Calculated properties

| Crystal | Symmetry | Method | Result | experiment |
|---|---|---|---|---|
| BiAgCs2Br6 double perovskite | - | vdW-DF3-opt2 | lattice parameter a 11.248 Å | a = 11.29 Å (293 K, powder X-ray diffraction) |
| Cr2Ca3Si3O12 | #230 | r2SCAN+rVV10 | lattice parameter a 11.969 Å | a = 11.999 Å (garnet, 299 K, X-ray diffraction) |
| wolframite-type MnMoO4 | P2/c | HSE06 | lattice parameter a 4.809 Å; b 5.796 Å; lattice constant c 4.931 Å; angle β between lattice vectors a and c 90.64 ° | - |
| cubic Laves phase Pt2Pr | - | r2SCAN+D3 | lattice parameter a 7.751 Å | a = 7.709 Å |
| B1 GdAs | - | PBEsol | lattice parameter a 5.802 Å | a = 5.86 Å |
| B20 PtAl | P213 | MS2 | lattice parameter a 4.862 Å | a = 4.85 Å (cubic) |
| wolframite-type WMgO4 | - | PBE+D3 | lattice parameter a 4.698 Å; b 5.710 Å; lattice constant c 4.943 Å; angle β between lattice vectors a and c 90.52 ° | a = 4.686, b = 5.674, c = 4.927 Å (powder XRD, on the paper's own axes) |
| 3R-ZrCl2 | - | PBE | lattice parameter a 3.413 Å; lattice constant c 22.530 Å | a = 3.382, c = 19.378 Å (3-layer polytype, single crystal, single-crystal X-ray diffraction) |
| Au2Tm | #139 | HSE06 | lattice parameter a 3.672 Å; lattice constant c 8.944 Å | a = 3.644, c = 8.896 Å (diffraction) |
| chalcopyrite ZnGeAs2 | I-42d | RPBE | lattice parameter a 5.815 Å; lattice constant c 11.470 Å | a = 5.672, c = 11.153 Å (chalcopyrite, 298 K) |
| In2SrAs2 | #194 | PBE+D3 | lattice parameter a 4.241 Å; lattice constant c 18.072 Å | a = 4.222, c = 18.11 Å (hexagonal EuIn2P2 type, single crystal, 200 K, single-crystal X-ray diffraction) |
| BaHgS2 | Pmc21 | PBEsol | lattice parameter a 4.199 Å; b 14.219 Å; lattice constant c 7.269 Å | a = 4.217, b = 14.409, c = 7.335 Å (296 K, diffraction, on the paper's own axes) |